First-principles data

CdO [R3m, No. 160], +2% uniaxial strain along [0001], other dimensions held | GGA-PBEsol (remark: without LO-TO splitting) | highest-frequency Γ mode without LO–TO splitting 440 cm^-1; vs lab value: unstrained CdO (rocksalt, Fm-3m): highest zone-centre phonon 262 cm⁻¹ (infrared measurements)
SnNiF6 [R-3, No. 148] | HSE (remark: without LO-TO splitting) | highest-frequency Γ mode without LO–TO splitting 635 cm^-1
chalcostibite CuSbS2, -1.5% biaxial strain in the (001) plane | r²SCAN (remark: without LO-TO splitting) | highest-frequency Γ mode without LO–TO splitting 348 cm^-1; vs lab value: CuSbS2 (chalcostibite, Pnma): highest zone-centre phonon 335 cm⁻¹ (film, Raman)
Ni3Mg2Si [R-3m, No. 166] | GGA-PBEsol (remark: without LO-TO splitting) | highest-frequency Γ mode without LO–TO splitting 434 cm^-1
MnSi2 [P6422] | PET-OMat-S (machine-learned potential) (remark: without LO-TO splitting) | highest-frequency Γ mode without LO–TO splitting 456 cm^-1
Li2Tl2STe3 [C2], -0.5% biaxial strain in the (001) plane | HSE (remark: without LO-TO splitting) | highest-frequency Γ mode without LO–TO splitting 368 cm^-1
KBC [P-6m2, No. 187] | PBEsol+D3(BJ) (remark: doubtful: the smearing may have much effect on the result; without LO-TO splitting) | highest-frequency Γ mode without LO–TO splitting 936 cm^-1
InIrHfMg [F-43m, No. 216] | SevenNet-0 (machine-learned potential) (remark: without LO-TO splitting) | highest-frequency Γ mode without LO–TO splitting 228 cm^-1
RbTlCuAuI4 [C2], +0.5% uniaxial strain along [100] | HSE (remark: without LO-TO splitting) | highest-frequency Γ mode without LO–TO splitting 243 cm^-1
α-AlAgO2 | r²SCAN (remark: without LO-TO splitting) | highest-frequency Γ mode without LO–TO splitting 713 cm^-1; vs lab value: highest zone-centre phonon 711 cm⁻¹ (3-layer polytype, powder, Raman)
L12 Pt3Zr | HSE (remark: without LO-TO splitting) | highest-frequency Γ mode without LO–TO splitting 172 cm^-1
AuKBr2 [P6_3/mmc, No. 194], on the lattice of KAuCl2 | HSE (remark: without LO-TO splitting) | highest-frequency Γ mode without LO–TO splitting 272 cm^-1
GaCo2Y3 [P4/mmm, No. 123], -1.5% biaxial strain in the (001) plane | SevenNet-l3i5 (machine-learned potential) (remark: without LO-TO splitting) | highest-frequency Γ mode without LO–TO splitting 190 cm^-1
CuSiO3 [Pmma, No. 51] | HSE06+D3(BJ) (remark: not the ground state; without LO-TO splitting) | highest-frequency Γ mode without LO–TO splitting 1120 cm^-1
Al3InAs2Sb2 [R3m, No. 160], +3% biaxial strain in the (0001) plane, other dimensions held | GGA-PBEsol (remark: without LO-TO splitting) | highest-frequency Γ mode without LO–TO splitting 342 cm^-1
NiNb4 [Fmmm, No. 69] | r²SCAN (remark: without LO-TO splitting) | highest-frequency Γ mode without LO–TO splitting 242 cm^-1
AlAgS2 [P3m1, No. 156], +0.75% biaxial strain in the (11-20) plane | GGA-PBEsol (remark: without LO-TO splitting) | highest-frequency Γ mode without LO–TO splitting 441 cm^-1
GaInAg2Se2Te2 [C2, No. 5], +1% biaxial strain in the (001) plane | r²SCAN (remark: without LO-TO splitting) | highest-frequency Γ mode without LO–TO splitting 217 cm^-1
TiGaO [P4/nmm, No. 129] | rVV10 (remark: without LO-TO splitting) | highest-frequency Γ mode without LO–TO splitting 763 cm^-1
CuBa4LiC2O10 [I-42m, No. 121], +0.75% uniaxial strain along [100] | PET-OMAD-S+D3(BJ) (machine-learned potential) (remark: without LO-TO splitting) | highest-frequency Γ mode without LO–TO splitting 1431 cm^-1
Cu2TiPt [Cmmm, No. 65] | PET-OMat-S (machine-learned potential) (remark: without LO-TO splitting) | highest-frequency Γ mode without LO–TO splitting 241 cm^-1
Ga2AlP2As [P-3m1], at 6 GPa | HSE (remark: without LO-TO splitting) | highest-frequency Γ mode without LO–TO splitting 322 cm^-1
LiNi2Sb [Fm-3m] | GGA-PBEsol (remark: without LO-TO splitting) | highest-frequency Γ mode without LO–TO splitting 403 cm^-1
IrW2Ti [P4_2/mmc, No. 131] | GGA-PBEsol (remark: without LO-TO splitting) | highest-frequency Γ mode without LO–TO splitting 391 cm^-1
InSbO2 [R-3m, No. 166] | HSE (remark: without LO-TO splitting) | highest-frequency Γ mode without LO–TO splitting 540 cm^-1
WMoNi2Ge4Si4 [C222, No. 21] | PET-OMat-S (machine-learned potential) (remark: without LO-TO splitting) | highest-frequency Γ mode without LO–TO splitting 342 cm^-1
Zn2Cd4Se5Te [P3m1, No. 156], at 2 GPa | GGA-PBEsol (remark: without LO-TO splitting) | highest-frequency Γ mode without LO–TO splitting 225 cm^-1
RuNi2Cu [P-6m2], -0.5% biaxial strain in the (11-20) plane | GGA-PBEsol (remark: without LO-TO splitting) | highest-frequency Γ mode without LO–TO splitting 295 cm^-1
BiMgRb [P4/nmm, No. 129], -0.75% biaxial strain in the (110) plane | B1WC (remark: without LO-TO splitting) | highest-frequency Γ mode without LO–TO splitting 250 cm^-1
SnAg2BaS2Se2 [C2, No. 5], +1% biaxial strain in the (001) plane | r²SCAN (remark: without LO-TO splitting) | highest-frequency Γ mode without LO–TO splitting 338 cm^-1
Hg4MgSTe4 [Imm2, No. 44], -1% uniaxial strain along [001] | N12 (remark: without LO-TO splitting) | highest-frequency Γ mode without LO–TO splitting 291 cm^-1
Ti3Pt3Ge2C [I-4m2] | GGA-PBEsol (remark: without LO-TO splitting) | highest-frequency Γ mode without LO–TO splitting 333 cm^-1